Computed values

| compound | space group | system | method | result | experimental value |
|---|---|---|---|---|---|
| ZrPI | #156 | 2D slab, layer count 1 | r2SCAN+rVV10 | cleaving energy 0.35 J m-2 | - |
| alpha-cristobalite SiO$_2$(001) surface | #92 | film thickness 6.9 Å | HSE | calculated direct gap E$_g$,dir 5.402 eV | bulk SiO2 (P42/mnm): optical gap = 8.75 eV (single crystal, 290 K, optical absorption threshold) |